Computed values

Na12V4O15(O2) (space group Pm) / HSE06 / theoretical electronic band gap 4.86 eV
Zr2GeO6 (space group C2/c) / HSE06 / theoretical electronic band gap 5.55 eV
CsMgSiTe3 (space group P-31m) / r²SCAN+rVV10 / theoretical electronic band gap 2.11 eV
PbZn31Te32 (space group P-4m2) / HSE06 / theoretical electronic band gap 1.13 eV
TiSn2O4 (space group Pbam) / r²SCAN+rVV10 / theoretical electronic band gap 1.00 eV [measured: TiSn2O4 (P42/mbc): optical gap = 1.5 eV (roughly, the onset of the photovoltage, at an unstated temperature, by surface photovoltage spectroscopy, on a powder)]
Mg6VMn3Fe5H30 (space group P1) / r2SCAN / theoretical electronic band gap 0.95 eV
AgAlSiSe4 (space group I-4) / HSE06 / theoretical electronic band gap 3.15 eV
GdSi23O47F (space group P1) / HSE06 / theoretical electronic band gap 6.83 eV
La3Bi5O12 (space group P21) / r²SCAN+U / theoretical electronic band gap 2.97 eV
GaGeSe (space group R-3m) / r2SCAN / theoretical electronic band gap 0.76 eV
CsTeO3F (space group P21/c) / an optimally tuned hybrid with spin-orbit coupling / theoretical electronic band gap 6.10 eV
YV31C32 (space group Pm-3m) / r2SCAN / theoretical electronic band gap 0.00 eV
V2Mo3O12 (space group P21/c) / r²SCAN+rVV10 / theoretical electronic band gap 0.61 eV
Tl6W2TeO18 (space group P321) / HSE06 / theoretical electronic band gap 1.95 eV
beta-GaO(OH) / HSE06 / theoretical electronic band gap 5.20 eV [measured: GaO(OH) (Pnma): band gap = 4.9 eV (nanostructure, UV-vis absorption)]
Ga(OH)2F (space group C2) / HSE06 / theoretical electronic band gap 5.89 eV